Simulation summary

Tl2PbSnIBr5 (Pmmm) by MACE-MPA-0 (machine-learned potential) => softest optical mode frequency at q = 0 (negative if unstable) -51.48 cm-1
wolframite nickel tungstate by PW91 => conduction-band effective mass 0.95 mₑ
cubic RuGe (No. 221) by DFT (LDA) => calculated electronic band gap 0.00 eV; vs observed: RuGe (B20 cubic, P213): band gap = 0.15 eV (ceramic, electrical resistivity)
monoclinic ordered Sn0.5Si0.5O2 (No. 4), +4.5% uniaxial deformation along [010] by MACE-MPA-0 (machine-learned potential) (remark: doubtful: it relaxed to a cell whose proportions differ from the given one's by over 8%) => axial stress under uniaxial loading (tensile positive) 2.794 GPa
BiSb (P2/m) by DFT-PBEsol => cell parameter a 4.571 angstrom, b 13.27 angstrom, unit-cell parameter c 6.410 angstrom, mass per unit volume 8.491 g/cm^3, mean distance to the closest neighbouring atom 2.965 angstrom, lattice parameter β (conventional cell) 93.52 deg; vs observed: BiSb (R-3m): density = 8.392 g/cm³ (284.15 K, specific gravity of Bi-Sb alloy)
cubic HfNF (No. 216) by DFT-PBEsol => GH 83.56 GPa, polycrystalline Young's modulus (Hill) 223.1 GPa, second-order elastic constant C11 465.6 GPa, second-order elastic constant C12 104.4 GPa, second-order elastic constant C44 46.96 GPa
potassium chloride by GW (G0W0 from PBE) => calculated min. direct gap 7.869 eV; vs observed: band gap = 8.5 eV (rock-salt, approximate)
ScAlGaN3 (C2/c) by DFT-PBE => hole effective mass (harmonic mean over directions) 0.520 mₑ, GH 133.6 GPa, polycrystalline Young's modulus (Hill) 330.3 GPa
tetragonal barium hafnium sulfide (No. 99) by MACE-MPA-0 (machine-learned potential) => mean atomic volume 24.9 A^3/atom
tetragonal W2FeB2 (No. 127) by DFT-PBE => net magnetic moment μ 0.34 μ_B/atom
CrAu4 (I4/m), no spin by DFT-PBEsol (remark: doubtful: it includes the strain energy of another functional's geometry) => energy difference ΔE relative to the ferromagnetically initialised solution 1257 meV per Cr atom
cubic TiW (No. 221) by DFT-PBE (remark: doubtful: it includes the strain energy of another functional's geometry) => energy per atom referenced to the R3 structure 40.73 meV atom⁻¹
rhombohedral Zr3Mo3Bi2 (No. 155) by r2SCAN+SOC => density of electronic states g(E) within roughly 0.2 eV on either side of the Fermi level 0.512 states/eV per atom
SnHfSi2O8 (P2/m), Pm order with 67% unlike pairs by DFT-HSE06 (remark: doubtful: a label or description may not fit the structure that was computed) => calculated electronic band gap 3.83 eV
AlB2-type tantalum diboride by DFT-r2SCAN (remark: without LO-TO splitting) => highest phonon wavenumber at q = 0 (without LO–TO splitting) 801 cm-1
orthorhombic Sr2BiTaO6 (No. 25) by vdW-DF-C09 (remark: doubtful) => hole effective mass (harmonic mean over directions) 1.083 mₑ